Computed values

According to r2SCAN+D3, tetragonal ZnF₂ has a ΔEf of -2.59 eV/atom. Experimentally, it has a formation enthalpy of -764.4 kJ/mol (298 K, fluorine bomb calorimetry).

According to vdW-DF2, tetragonal calcium carbide (CaC₂) [No. 139] has a ΔEf of -0.35 eV/atom. As measured, it has a formation enthalpy of -62.7 kJ/mol (298 K).

According to vdW-DF-cx, senarmontite (Sb₂O₃) has a ΔEf of -1.34 eV/atom. Experiment gives it a formation enthalpy of -171 kcal/mol (A (low-temperature solid), 298 K).

At the r2SCAN0 level, YSAG (Y₃Sc₂Al₃O₁₂) shows a ΔEf of -3.79 eV/atom.

According to GGA-PBE, spinel HgCr₂S₄ has a ΔEf of -0.58 eV/atom.

At the GGA-PBE level, monoclinic BaGa₂Si₂O₈ [No. 15] shows a ΔEf of -2.54 eV/atom.

According to revTPSS, rutile-type NiF₂ has a ΔEf of -1.69 eV/atom. Experiment gives it a formation enthalpy of -652 kJ/mol (rutile).

At the PBE0 level, defect chalcopyrite HgIn₂Se₄ shows a ΔEf of -0.60 eV/atom.

According to r²SCAN, NaCl-type YbS has a ΔEf of -2.39 eV/atom. When YbS (Fm-3m) is measured, the formation enthalpy is -97.9 kcal/mol (298 K).

At the LAK level, monoclinic gold chloride (AuCl₃) [No. 14] shows a ΔEf of -0.52 eV/atom. When it is measured, the formation enthalpy is -28.3 kcal/mol (298 K).

At the r²SCAN level, 3R-ZrCl₂ [No. 160] shows a ΔEf of -1.96 eV/atom. Experiment gives ZrCl2 (phase not stated) a formation enthalpy of -120 kcal/mol (single crystal, 298.15 K).

According to BLYP, Mo2N [I41/amd] has a ΔEf of -0.18 eV/atom. Measurements on it find a formation enthalpy of -69.61 kJ/mol (powder, 298 K, combustion calorimetry).